Computed values

TiNbGaAl [Pmmm] / rMS-RPBEl / atomic volume 16.2 Å^3/atom
PbHf$_2$Ba$_3$O$_9$ [No. 164] / HSE06 / atomic volume 14.7 Å^3/atom
Ag$_3$Pt [No. 221], +1% uniaxial strain along [111] / PET-OMAD-S (machine-learned potential) / atomic volume 16.1 Å^3/atom
Ba2GeSiN4 [I-4] / r²SCAN / atomic volume 15.1 Å^3/atom
hexagonal-diamond germanium [No. 194], +2% uniaxial strain along [1-100] / vdW-DF3-opt2 / atomic volume 23.5 Å^3/atom; vs expt.: unstrained Ge (Fd-3m): volume 22.63 Å³/atom (diffraction)
Nowotny–Juza CdLiP / r²SCAN / atomic volume 18.8 Å^3/atom
B$_3$As$_2$Sb [No. 156] / PET-OMAD-S (machine-learned potential) / atomic volume 15.0 Å^3/atom
Sn$_4$HfS$_6$Se$_4$ [No. 156], +1.5% biaxial strain in the (0001) plane / r2SCAN+D3(BJ) / atomic volume 24.5 Å^3/atom
Zr2Ge [I4/mcm] / LDA / atomic volume 18.9 Å^3/atom
Al$_3$In$_3$Sb$_2$As$_4$ [No. 156], at 3 GPa / MS0 / atomic volume 26.7 Å^3/atom
MgFe2O3 [C2/m] / N12 (remark: not the ground state) / atomic volume 9.2 Å^3/atom
MoCdSrBaO$_6$ [No. 216] / HSE06 / atomic volume 14.1 Å^3/atom
Ge$_2$S$_3$Se [No. 6] / r2SCAN+rVV10 / atomic volume 20.6 Å^3/atom
ScSCl [No. 187] / rev-vdW-DF2 / atomic volume 26.5 Å^3/atom
TiV4W [F-43m] / PBEsol / atomic volume 14.0 Å^3/atom
HfSeH$_2$ [No. 160] / PBEsol / atomic volume 11.6 Å^3/atom
ScMgNO [No. 123], +1.2% uniaxial strain along [001] / PBEsol / atomic volume 10.5 Å^3/atom
Ir$_2$ZrCa [No. 123], -4.5% biaxial strain in the (001) plane / optB86b-vdW / atomic volume 17.8 Å^3/atom
Rb2BaSrSb2 [P-4m2] / HSE06 / atomic volume 47.5 Å^3/atom
TiSrN$_2$ [No. 129] / LDA / atomic volume 13.9 Å^3/atom
NbTa2MoB4 [Amm2] / PET-MAD-S 1.6 (machine-learned potential) / atomic volume 11.0 Å^3/atom
ZnHgCd$_2$Se$_4$ [No. 8], -0.8% biaxial strain in the (001) plane / PBEsol / atomic volume 26.6 Å^3/atom
B$_3$PAsSb [No. 44] / MS0 / atomic volume 14.3 Å^3/atom
SnTiS$_2$Se$_2$ [No. 6], at 2 GPa / HSE06+D3(BJ) / atomic volume 20.6 Å^3/atom